First-principles data

1. SnGe<sub>3</sub> [P-6m2, #187], -1% biaxial strain in the (0001) plane: DFT (PBEsol) volume 25.3 Å³ per atom
2. SnTiSi<sub>2</sub>O<sub>8</sub> [I-4m2, #119]: rigid-ion Morse (force field) volume 10.5 Å³ per atom
3. Sr2ZrRuO6 [P4/mbm], +2% uniaxial strain along [110]: DFT-LDA volume 12.5 Å³ per atom
4. perovskite-type LaRh<sub>3</sub>B, +1.5% uniaxial strain along [001]: revPBE volume 16.2 Å³ per atom; vs measured: unstrained LaRh3B (Pm-3m): volume = 15.27 Å³/atom (diffraction)
5. LiNbO<sub>2</sub> [P3m1, #156], at 2 GPa: PBE+D3(BJ) volume 9.6 Å³ per atom; vs measured: LiNbO2 (P63/mmc) at ambient pressure: volume = 9.66 Å³/atom (diffraction)
6. MnP<sub>4</sub> [I4/mmm, #139], started as Immm: DFT (PBEsol) (remark: not the ground state) volume 14.2 Å³ per atom; vs measured: MnP4 (P-1): volume = 14.60 Å³/atom (diffraction)
7. Ag3Sn [P-6m2], at 7.5 GPa: r2SCAN meta-GGA volume 18.1 Å³ per atom; vs measured: Ag3Sn (Pmmn) at ambient pressure: volume = 18.49 Å³/atom (diffraction)
8. SnGeSeTe [Pmc2<sub>1</sub>, #26], +2% biaxial strain in the (100) plane: DFT-LDA volume 26.9 Å³ per atom
9. PbSnSe2 [R-3m]: r2SCAN meta-GGA volume 28.4 Å³ per atom
10. CsCuO<sub>2</sub> [Cmcm, #63], -0.75% biaxial strain in the (001) plane: DFT (PBEsol) volume 21.2 Å³ per atom; vs measured: unstrained CsCuO2 (Cmcm): volume = 21.59 Å³/atom (diffraction)
11. ZnZrO<sub>3</sub> [R3c, #161]: DFT (PBEsol) volume 11.6 Å³ per atom
12. SnSi4C5 [Cm]: DFT (PBE) volume 11.5 Å³ per atom